DFT results

HISS+SOC run on In3GaSeS3 in Pm finished: lowest optical phonon frequency at Γ (imaginary shown as negative) = 46.69 1/cm
PBEsol run on hexagonal tungsten disilicide in P6222 finished: volume per atom = 13.3 Å³ per atom [observed: WSi2 (I4/mmm): volume = 13.48 Å³/atom (diffraction)]
HSE06 run on SrNbNO2 in I4cm, +1% strain along the [110] axis, no transverse cell relaxation finished: calculated minimum vertical band gap = 2.913 eV, E_strained − E_unstrained = 1.163 meV per atom, σ_uniaxial (tensile > 0) = 2.805 GPa [observed: unstrained SrNbNO2 (perovskite, I4/mcm): band gap = 1.8 eV (powder, UV-vis diffuse reflectance spectroscopy)]
PET-OMat-S+D3(BJ) (machine-learned potential) run on InSbS3 in Cmc21, +2.4% axial strain in the [010] direction finished: E_strained − E_unstrained = 1.452 meV per atom, σ_uniaxial (tensile > 0) = 0.773 GPa
HSE12s run on Fe-Al compound Fe7Al2 in P-3m1, (0001)-plane biaxial strain: +2.4% finished: volume per atom = 14.0 Å³ per atom
Stillinger-Weber (force field) run on Cd2HgZnTe4 (cadmium mercury zinc telluride) in R3m finished: elastic constant C44 = 15.73 GPa, polycrystalline Poisson's ratio ν (Hill average) = 0.321, polycrystalline longitudinal sound velocity = 3.311 km s⁻¹, polycrystalline transverse sound velocity = 1.699 km s⁻¹, θ_D from the mean sound velocity = 177.8 K
PET-MAD-S 1.6 (machine-learned potential) run on CdBe3S2Te2 in Pm (remark: without LO-TO splitting) finished: highest-frequency Γ mode without LO–TO splitting = 570 1/cm
LDA run on SnGeSi4 in Cm finished: ΔE_f = 0.06 eV/atom